With DFT (r2SCAN), we obtain for CaRuO<sub>4</sub>(010) (P-1) a γ<sub>surf</sub> of 0.7 J/m^2. Calculations on Zr<sub>4</sub>Os<sub>2</sub>N(100) (Fd-3m) with DFT (r2SCAN) yield a vacuum work function of 3.3 eV. With r2SCAN+rVV10, we obtain for Zn<sub>3</sub>BeS<sub>4</sub> (I-42m) a density ρ of 3.85 g/cm³, a formation energy ΔE<sub>cp</sub> relative to the most competing phases of 10 meV/atom and a cohesive energy (E<sub>coh</sub>) of 3.68 eV per atom. Calculations on Mg8Zn7GeSi16As32 (I-4) with HSEsol yield a calculated band gap of 0.4 eV. Calculations on Ba2MgUO6 (Fm-3m) with r2SCAN+rVV10 yield a calculated band gap of 2.3 eV. Calculations on the Ne interstitial in MnFe<sub>7</sub> (I4/mmm) with DFT (r2SCAN) yield a binding energy of an extra neon atom to the host lattice of -6.66 eV, a volume change on inserting one Ne atom of 22.5 Å^3 and a Δμ<sub>tot</sub> of the cell upon incorporation of a single Ne atom of 1.94 μB. With DD-r2SCANH with spin-orbit coupling, we obtain for InSbO<sub>3</sub> (R-3) a calculated band gap of 1.8 eV. With r2SCAN+rVV10, we obtain for ordered HgTe<sub>0.75</sub>Se<sub>0.25</sub>(100) (Pmn2<sub>1</sub>) (remark: perhaps lowered by a distortion) a γ<sub>surf</sub> of 0.2 J/m^2. Calculations on ordered HgTe<sub>0.25</sub>S<sub>0.75</sub>(110) (Pmn2<sub>1</sub>) with r2SCAN+rVV10 yield a γ<sub>surf</sub> of 0.3 J/m^2. With DFT (r2SCAN), we obtain for PaMnGe(100) (C2/m) (no spin) a vacuum work function of 3.7 eV. Calculations on ordered CdTe<sub>0.8</sub>Se<sub>0.2</sub> (P3m1) with hybrid DFT (HSE06) yield a calculated smallest direct gap of 1.15 eV and a calculated E<sub>g</sub>^SOC of 0.85 eV. Measurements on CdTe0.8Se0.2 (alloy, F-43m) find a band gap of 1.43 eV (photoluminescence). With DFT (r2SCAN), we obtain for the P interstitial in Ni<sub>9</sub>GaB<sub>8</sub> (Cmcm) (remark: with one B atom pushed out of its site, with the framework broken) a binding energy of an extra phosphorus atom to the host lattice of -1.85 eV.